DFT results

Task: estimate the rVV10 result for trigonal Zr3SSe5 [P3m1, trigonal] (+2% equibiaxial strain in (0001), other strain components zero) (remark: without LO-TO splitting).
Answer: highest phonon wavenumber at q = 0 (without LO–TO splitting) 282 cm-1

Task: estimate the LDA result for trigonal Ca2MgS3 [P-3m1, trigonal].
Answer: average volume per atom 20.3 Å³/atom

Q: What does LAK give for hexagonal Sc4InN2S [P-6m2, hexagonal]?
A: The formation enthalpy is -1.64 eV atom⁻¹.

Task: estimate the PET-OMat-S (machine-learned potential) result for orthorhombic In3GaSbAs3 [Amm2, orthorhombic].
Answer: Voigt–Reuss–Hill shear modulus 25.67 GPa, aggregate Young's modulus Y (VRH) 65.18 GPa, Poisson's ratio (Voigt–Reuss–Hill average) 0.270, Vickers hardness (empirical model) 3.876 GPa, longitudinal wave velocity of the polycrystalline aggregate 3.915 km/s and speed of sound (shear waves, polycrystal) 2.199 km/s

Q: What does revM06 give for orthorhombic PbCd4Se5 [Imm2, orthorhombic]?
A: The calculated Eg (direct) is 3.482 eV.

Task: estimate the PBEsol result for orthorhombic CsAlSeS [Ama2, orthorhombic] (+1% [001] uniaxial strain).
Answer: static relative permittivity 7.6

Q: What does r2SCAN give for orthorhombic BaYAgSTe2 [Cmcm, orthorhombic]?
A: The me* is 0.48 m0.

Q: What does PET-MAD-S 1.6 (machine-learned potential) give for CsCl-type PdIn?
A: The average volume per atom is 17.6 Å³/atom.

Task: estimate the PBEsol result for triclinic CdGaAlSSe3 [P1, triclinic] (ε_biax = -2% in the (001) plane).
Answer: calculated band gap 1.90 eV

Q: What does HSE06 give for tetragonal K2SeO4 (potassium selenate) [I4/mmm, tetragonal] (with the lattice vectors of K2TeO4)?
A: The calculated Eg (direct) is 2.307 eV.

Q: What does rVV10 give for monoclinic In2Ga2SSe3 [Cm, monoclinic]?
A: The Voigt–Reuss–Hill shear modulus is 15.90 GPa, the aggregate Young's modulus Y (VRH) is 40.50 GPa and the Poisson's ratio (Voigt–Reuss–Hill average) is 0.274.

Q: What does HSE06 give for monoclinic B3AlN4 [Cm, monoclinic]?
A: The avg. NN distance at the B site (3 neighbors) is 1.614 Å.

Q: What does r2SCAN give for β-barium hexafluorozirconate?
A: The calculated band gap is 7.20 eV.

Q: What does r2SCAN give for Ca4CoCuAg2N2 [I4/mmm] (on the lattice of Sr4CoCuAg2N2)?
A: The mean density of states in a window of roughly ±0.2 eV centred on EF is 0.445 states/eV per atom, the spin polarisation in the vicinity of the Fermi level is -24.73 % and the maximum local spin moment is 1.671 Bohr magnetons.

Q: What does PBEsol give for Y6Ge3Se2S [C2/m] (+1.5% biaxial strain in the (001) plane)?
A: The mean density of states in a window of roughly ±0.4 eV centred on EF is 0.280 states/eV per atom, the E_strain is 3.894 meV per atom and the mean in-plane normal stress in the tension-positive convention is 1.769 GPa.

Task: estimate the rVV10 result for monoclinic SnTi2S6 [C2/m, monoclinic].
Answer: average volume per atom 21.6 Å³/atom

Task: estimate the HSE06 result for monoclinic copper germanium sulfide (ε_biax = +1.5% in the (010) plane).
Answer: calculated band gap 1.26 eV
In experiments on unstrained Cu2GeS3 (Cc), the band gap is 1.59 eV (exciton photoluminescence).

Q: What does HSE06+D3(BJ) give for orthorhombic InGaO3 [Cmc2_1, orthorhombic] (-1.5% [100] uniaxial strain)?
A: The lowest zone-center optical phonon frequency (negative if imaginary) is 70.57 cm-1.

Task: estimate the r2SCAN+rVV10 result for tetragonal TaNi [P4/mmm, tetragonal] (with the lattice vectors of TaPd).
Answer: mean density of states in a window of roughly ±0.2 eV centred on EF 0.858 states/eV per atom, ⟨vF⟩ 4.548 10⁵ m/s, spin polarisation in the vicinity of the Fermi level -2.08 %, maximum local spin moment 0.301 Bohr magnetons, orientationally averaged unscreened plasma frequency 5.972 eV and in-plane Drude plasma frequency 6.207 eV

Q: What does PBEsol give for Ba3SrN4Br2 [P1]?
A: The bulk modulus B0 is 42 GPa.

Q: What does PBEsol+D3(BJ) give for orthorhombic ordered In0.5Al0.5S [Ima2, orthorhombic] (remark: doubtful: it includes the strain energy of another functional's geometry)?
A: The formation enthalpy is -0.83 eV atom⁻¹.

Q: What does r2SCANh give for rhombohedral PdNiF6 [R-3, rhombohedral] (shear strain of +1.5% between the [0001] and [11-20] directions)?
A: The calculated band gap is 2.92 eV.

Task: estimate the optB88-vdW result for monoclinic Y4Hf3ZrAs4 [C2/m, monoclinic] (remark: doubtful: it includes the strain energy of another functional's geometry).
Answer: formation enthalpy -0.97 eV atom⁻¹

Q: What does rVV10 give for trigonal Sc2CH2 [P-3m1, trigonal]?
A: The mean density of states in a window of roughly ±0.2 eV centred on EF is 0.132 states/eV per atom, the Voigt–Reuss–Hill shear modulus is 85.50 GPa, the aggregate Young's modulus Y (VRH) is 206.4 GPa, the C11 is 248.7 GPa, the C12 is 61.56 GPa and the C13 is 59.08 GPa.

Task: estimate the MACE-MPA-0 (machine-learned potential) result for rhombohedral ScMnFeCo3 [R3m, rhombohedral].
Answer: bulk modulus B0 126 GPa

Q: What does PBEsol give for cubic Mn2CoAl [F-43m, cubic] (remark: doubtful; without LO-TO splitting)?
A: The highest phonon wavenumber at q = 0 (without LO–TO splitting) is 381 cm-1.

Task: estimate the PBEsol result for tetragonal RhCo2Sn [P4/mmm, tetragonal].
Answer: mean density of states in a window of roughly ±0.2 eV centred on EF 1.583 states/eV per atom, ⟨vF⟩ 1.605 10⁵ m/s, spin polarisation in the vicinity of the Fermi level -70.20 %, Voigt–Reuss–Hill shear modulus 67.01 GPa, aggregate Young's modulus Y (VRH) 180.2 GPa and C11 263.5 GPa

Task: estimate the HSE06 result for monoclinic Sc3In2YN6 [P2/m, monoclinic].
Answer: calculated Eg (direct) 1.889 eV

Task: estimate the r2SCAN result for orthorhombic Co4Pt [Immm, orthorhombic] (with the lattice vectors of Co4Ni) (remark: without LO-TO splitting).
Answer: highest phonon wavenumber at q = 0 (without LO–TO splitting) 309 cm-1

Task: estimate the r2SCAN result for CuHg2AlS4 [I-4].
Answer: orientationally averaged effective hole mass (harmonic average) 0.300 m0

Q: What does HSE06 give for tetragonal CaMn2Sn2 [I4/mmm, tetragonal]?
A: The formation enthalpy is -0.33 eV atom⁻¹.

Task: estimate the PBEsol result for Ti2SeS [Imma].
Answer: average volume per atom 16.6 Å³/atom